Calculated properties

When SnSe2 (space group Fd-3m) is calculated with PBE+D3(BJ), the average volume per atom is 27.0 A^3/atom. Measurements on SnSe2 (P-3m1) find a volume of 25.74 Å³/atom (diffraction).
When Li2AgP (space group P63/mmc) is calculated with PET-OMat-S (machine-learned potential), the average volume per atom is 15.6 A^3/atom.